Simulation summary

Formula & Space group & Case & Functional & Result & measured \\
\hline
AlZnCuMn & P4mm & pressure: 12 GPa & r²SCAN & density of states within about 0.2 eV of the Fermi energy 0.372 states/eV per atom; mean magnitude of the group velocity on the Fermi surface 5.485 10⁵ m/s; spin polarisation of the electronic states near the Fermi level -15.40 %; largest on-site spin moment 2.696 Bohr magnetons & - \\
Cd₃PbS₄ & R3m & - & r²SCAN & volume per atom 27.6 Å³/atom & - \\
Mo2S3Se & P-3m1 & +2% biaxial strain in the (0001) plane & HSE06@PBE & calculated Eg 0.97 eV & Mo2S3Se (alloy, P63/mmc): optical gap = 1.79 eV (1 layer, photoluminescence) \\
Ga₂TeSe & R3m & - & LDA & volume per atom 26.4 Å³/atom & - \\